Calculated properties

Q: What does MN12-SX give for VPO₅ (No. 129)?
A: The calculated minimum direct band gap is 3.663 eV.

Task: estimate the HISS result for Ga₃LiAs₂Te₂ (No. 115).
Answer: calculated minimum direct band gap 1.801 eV and directionally averaged hole effective mass (harmonic mean) 0.311 m_e

Q: What does RS-DDH give for PbSnSi₂O₈ (No. 10)?
A: The calculated minimum direct band gap is 2.852 eV.

Q: What does r²SCANh give for Ca₆Ge₂O (No. 225) (on the lattice of Ca6Sn2O)?
A: The calculated minimum direct band gap is 1.100 eV.

Task: estimate the DD-PBE0 result for Ba₂Sb₂S₅ (No. 14).
Answer: calculated minimum direct band gap 2.378 eV

Task: estimate the rSCAN result for Al₂GaP₂Sb (No. 119) (-2.4% uniaxial strain along [001]).
Answer: calculated minimum direct band gap 1.214 eV

Task: estimate the HSE06 result for TaLaPbSrO₆ (No. 8) (on the lattice of BaSrLaTaO6).
Answer: calculated minimum direct band gap 4.671 eV

Task: estimate the HSE06 result for AlSrNaH₆ (No. 216) (+4.5% shear strain between [001] and [110]).
Answer: calculated minimum direct band gap 3.617 eV, E(ε) − E(0) 1.816 meV/atom and shear stress τ 1.141 GPa

Task: estimate the HSE06 result for GaY2BP4 (Pm) (on the lattice of GaIn2BP4).
Answer: calculated minimum direct band gap 0.716 eV

Task: estimate the r2SCAN result for Al₂PbS₄ (No. 97).
Answer: calculated minimum direct band gap 2.800 eV

Q: What does PBEsol give for HfBaSb₂O₈ (No. 164)?
A: The calculated minimum direct band gap is 2.409 eV.

Q: What does DD-r²SCANH give for Mg3CdO4 (C2/m) (on the lattice of Mg3ZnO4)?
A: The calculated minimum direct band gap is 6.446 eV.

Q: What does r2SCAN give for ScAg₂CsP₂O₈ (No. 164) (on the lattice of CsK2ScP2O8)?
A: The calculated minimum direct band gap is 2.753 eV.

Q: What does r2SCAN give for ZrCd₂O₄ (No. 74)?
A: The calculated minimum direct band gap is 2.414 eV.

Q: What does DSH give for InGaSTe (Pm) (+2% biaxial strain in the (001) plane)?
A: The calculated minimum direct band gap is 1.801 eV.

Task: estimate the mBJ result for HgPb₂S₃ (No. 63).
Answer: calculated minimum direct band gap 1.628 eV

Q: What does PBEsol give for hexagonal ZnS (+1% biaxial strain in the (10-10) plane)?
A: The calculated minimum direct band gap is 2.033 eV.
Experimentally, unstrained ZnS (2H, P63mc) has a band gap of 3.91 eV (2 K, gap at Gamma).

Task: estimate the HSE06 result for GaLiSTe (No. 24).
Answer: calculated minimum direct band gap 2.995 eV and directionally averaged hole effective mass (harmonic mean) 0.430 m_e

Q: What does PBE0 give for B₄P₂AsSb (No. 115)?
A: The calculated minimum direct band gap is 2.295 eV.

Q: What does LDA give for MgGeP₂ (No. 122)?
A: The calculated minimum direct band gap is 1.257 eV.
When MgGeP2 (sphalerite, F-43m) is measured, the band gap is 2.0 eV.

Task: estimate the rMGGAC result for CaMgBiH (P4/nmm).
Answer: calculated minimum direct band gap 1.481 eV

Task: estimate the HISS+SOC result for Lu₄Ba₃O₉ (No. 146).
Answer: calculated minimum direct band gap 5.694 eV
Experimentally, Lu4Ba3O9 (R3) has a band gap of 5.64 eV (powder, diffuse reflectance).

Task: estimate the r²SCAN+rVV10 result for CaGeCl4 (C2/m).
Answer: calculated minimum direct band gap 3.448 eV

Task: estimate the HSE06 result for Y₂O₂Se (No. 164).
Answer: calculated minimum direct band gap 3.430 eV

Task: estimate the evGW@r²SCAN result for GaSc₃O₆ (No. 164) (on the lattice of Sc3InO6).
Answer: calculated minimum direct band gap 4.325 eV

Task: estimate the QSGW result for ZrSiC₂ (No. 156) (-1.2% biaxial strain in the (0001) plane).
Answer: calculated minimum direct band gap 1.079 eV

Task: estimate the HSE06+D3(BJ) result for Sn₂ZrS₄Se₂ (No. 8) (+0.75% biaxial strain in the (010) plane).
Answer: calculated minimum direct band gap 1.627 eV, E(ε) − E(0) 0.684 meV/atom and ⟨σ∥⟩ (tension positive) 0.609 GPa

Q: What does DD-RSH-CAM give for Li₇O₂I₃ (No. 139)?
A: The calculated minimum direct band gap is 6.755 eV.

Q: What does TASK give for ordered Si₀.₅Ge₀.₂₅Sn₀.₂₅ (No. 42) (at 3 GPa)?
A: The calculated minimum direct band gap is 0.622 eV.

Q: What does WC give for rock-salt SrO (No. 225) (+3.6% shear strain between [001] and [110])?
A: The calculated minimum direct band gap is 3.220 eV.
In experiments on SrO (Fm-3m), the smallest direct gap is 5.79 eV (at X, at an unstated temperature, by optical measurements, on a single crystal).

Q: What does AK13 give for SnCu₂MgTe₄ (No. 121)?
A: The calculated minimum direct band gap is 0.595 eV.

Task: estimate the r²SCAN0 result for LiBSe2 (I-42d) (at 4.5 GPa).
Answer: calculated minimum direct band gap 3.424 eV